Calculated properties

* AgGaTe2 in #122, gap: HSE06, wavelength: 440, thickness: 500: an independent-particle absorption spectrum (r²SCAN, shifted to HSE06's gap) theoretical absorption onset relative to the band gap 0.15 eV, n(440 nm) 2.84, optical birefringence at 440 nm 0.391 [observed: refractive index = 3 (infrared refractive index), size of the birefringence = 0.017 (at 15000 nm)]
* Sm2TlTe in #225, (331) surface plane: r²SCAN E_vac − EF 3.54 eV
* ThMg in P4/nmm: r²SCAN a* − b* 0.2
* SrLu2S4 in #62: Boltzmann equation in r²SCAN wave-like tunneling fraction of the lattice thermal conductivity at 300 K calculated with r2SCAN 6.19 %, κL anisotropy (max/min) at 300 K from the r²SCAN phonon BTE 2.36, lattice thermal conductivity along the least conductive direction at 300 K (BTE, r2SCAN) 1.91 W/(m·K), mean phonon Γ/ω (r2SCAN, 300 K) 1.8 %, r2SCAN BTE lattice thermal conductivity at 300 K, averaged over x, y and z 2.95 W/(m·K)
* La2Te in I4/mmm: r²SCAN ω_log (r2SCAN) 9.3 meV, r2SCAN London penetration depth λL in the clean limit 74 nm, intrinsic coherence length ξ0 from r²SCAN 128 nm, spread of SC gap Δ(k) over the FS, r2SCAN 160 %, λ⟨ω²⟩ (r2SCAN) 71 meV²
* LuWO4 in P2/c: r²SCAN+U, with HSE06's ε∞ static dielectric constant ε0 17.9
* Sb3OTe3 in #176: r²SCAN, intrinsic part, bands filled at 300 K (remark: two meshes differ by 110) unconventional spin Hall conductivity (r²SCAN, spin polarisation along the spin flow) 144 ħ/e S/cm
* CaTi2SnO6 in #38: Boltzmann equation in r²SCAN wave-like tunneling fraction of the lattice thermal conductivity at 300 K from the Boltzmann transport equation with r2SCAN 9.19 %, κL anisotropy (max/min) at 300 K from the r²SCAN phonon BTE 2.02, κ_lat along the lowest-conductivity axis (T = 300 K, r²SCAN) 3.36 W/(m·K), average relative linewidth ⟨Γ/ω⟩ at 300 K from the r2SCAN phonon Boltzmann equation 2.49 %, r2SCAN BTE lattice thermal conductivity at 300 K, averaged over x, y and z 5.20 W/(m·K)
* Sr3Si2As4 in #15: r²SCAN mass density 4.21 g/cm³, E_hull (compound itself excluded from the hull) -55 meV atom⁻¹, cohesive energy 3.92 eV/atom
* Sr2ScTaO6 in #14, gap: HSE06, wavelength: 1460, pitch: 656, height: 1168: Meep, on r²SCAN with the gap of HSE06 zone efficiency of a planar lens at 1460 nm 53.1 %
* Mg6GeO8 in #225: r²SCAN mass density 3.90 g/cm³, E_hull (compound itself excluded from the hull) 11 meV atom⁻¹, cohesive energy 5.23 eV/atom
* Pr2O2S in #164: derived from HSE06, and from the Bethe-Salpeter equation (on r²SCAN's bands, from G0W0's gap), with any spin-orbit correction lowest bright exciton energy (incl. any SOC shift) 4.58 eV
* CaNi2Al in #225, (331) surface plane, no spin: r²SCAN surface energy per unit area 0.58 J m⁻²
* LaIrIn2 in #63: r²SCAN E_f -0.70 eV/atom
* ZnGa2GeN4 in #121: r²SCAN κL along the highest-κ direction at 300 K (r2SCAN, BTE) 88.60 W/(m·K)
* Sr2GdCu3O7 in #47: r²SCAN+U mass density 6.41 g/cm³, E_hull (compound itself excluded from the hull) 34 meV atom⁻¹, DOS(EF) 0.18 per eV per atom
* L12 LaSn3 in #221: Eliashberg theory (on r²SCAN's linear response, with PBEsol's spin-orbit correction) ξ_clean (r²SCAN, incl. spin-orbit coupling correction, if any) 85 nm, twice the first moment of the Eliashberg function α²F(ω) 89.9 meV², r2SCAN logarithmically averaged phonon energy ħω_log, with the spin-orbit coupling correction if any 7.7 meV
* BeGeAs2 in #122: HSE06 theoretical smallest direct gap 1.69 eV, mass density 4.87 g/cm³, E_hull (compound itself excluded from the hull) -63 meV atom⁻¹
* KNbOI4 in #5: a calculation of effective masses (r²SCAN on HSE06's structure, without spin-orbit coupling) electron DOS mass 2.35 mₑ, density of states effective mass of holes mdh 3.83 mₑ, ⟨mh*⟩ 1.35 mₑ, smallest splitting between the lowest and next conduction bands near the conduction band minimum 1.24 eV, smallest principal value of the conduction-band effective mass tensor 0.72 mₑ, heaviest principal electron mass 7.80 mₑ
* Mg3Te2Se in #9: r²SCAN with independent particles and HSE06's gap, at 589 nm refractive-index anisotropy Δn at 589 nm (when below the direct energy gap) 0.002, refractive index at 589 nm (for photon energies below the direct gap) 2.35
* CdAlSbTe in #160: r²SCAN+rVV10 mean sound velocity (Debye average) 2.31 km s⁻¹, max. P-wave velocity VP over all directions 4.31 km s⁻¹, minimum sound velocity over all directions 1.69 km s⁻¹, characteristic acoustic impedance of the polycrystalline material 19.9 MRayl, Cahill minimum thermal conductivity κ_min at 300 K 0.43 W/(m·K)
* LiNbO3-type ZnTiO3 in #161: HSE06 theoretical smallest direct gap 4.59 eV [observed: ZnTiO3 (R-3): band gap = 3.1 eV]
* BaYCuTe3 in #63, temperature: 300, mass of: Te, mass: 32.1: Boltzmann equation in the hybrid HSE06, with Te's mass set to 32.1 HSE06 Boltzmann-transport mean phonon thermal conductivity at 300 K with mass substitution on one element 1.55 W/(m·K), lattice thermal conductivity along the most conductive direction at 300 K from the Boltzmann transport equation (HSE06, atomic mass of one element changed) 2.42 W/(m·K), lattice thermal conductivity along the least conductive direction at 300 K (BTE, HSE06, atomic mass of one element changed) 0.99 W/(m·K), phonon thermal conductivity anisotropy (highest/lowest direction) at 300 K from the Boltzmann equation in HSE06, with mass substitution on one element 2.43, mean lattice thermal conductivity κl at 300 K from HSE06 Boltzmann transport, with all elements monoisotopic and one assigned a different mass 1.56 W/(m·K), average fractional linewidth Γ/ω at T = 300 K from the HSE06 phonon BTE with a fictitious mass for one atomic species 2.49 %
* cubic ZrOS: r²SCAN+rVV10 shear elastic modulus 59 GPa, E-modulus 157 GPa
* Ra2Ta2O7 in Cmcm, (010) surface: r²SCAN surface energy per unit area 0.33 J m⁻²
* PtGa in #198: Ziman's formula (on r²SCAN's electron-phonon coupling, with PBEsol's spin-orbit correction) (1/ρ)(dρ/dT) of the phonon-limited resistivity at 300 K in r2SCAN with any SOC correction 0.349 % per K
* wurtzite MgSe, temperature: 300, mass of: Se, mass: 32.0: Boltzmann equation in r²SCAN, with Se's mass set to 32 share of κ_lat due to interband phonon tunnelling at 300 K (r2SCAN, Boltzmann equation, mass substitution on one element) 0.26 %, r2SCAN BTE 4ph share of heat-carrying phonon scattering at T = 300 K with mass substitution on one element 15.4 %, mean free path above which phonons carry half of the heat at 300 K (Boltzmann transport equation, r²SCAN, altered mass for one element) 82.0 nm, BTE-calculated LTC along the a axis at 300 K using r2SCAN with one element assigned a different mass 28.82 W/(m·K), κl,b (300 K, BTE, r2SCAN, mass substitution on one element) 28.82 W/(m·K), c-axis lattice thermal conductivity at 300 K from the Boltzmann transport equation in r2SCAN with the atomic mass of one element altered 29.90 W/(m·K)
* schafarzikite-type NiSb2O4: r²SCAN+U with independent particles and r²SCAN+U's gap, at 589 nm refractive-index anisotropy Δn at 589 nm (when below the direct energy gap) 0.071, refractive index at 589 nm (for photon energies below the direct gap) 2.36
* La3AlTe6 in #36: r²SCAN's bands fitted to HSE06's (with spin-orbit coupling) HSE06+SOC band gap of the bands used 1.57 eV
* ordered BeTe0.75Se0.25 in #215, temperature: 300, bands: hse06, carriers: electrons, doping: 19: r²SCAN's bands fitted to HSE06's (with spin-orbit coupling) HSE06+SOC band gap of the bands used 2.39 eV
* Mg2Zn2TeSe3 in #5: HSEsol magnetization M 0.00 μ_B/atom
* NaLa2TaO6 in #14: HSE06 theoretical smallest direct gap 5.86 eV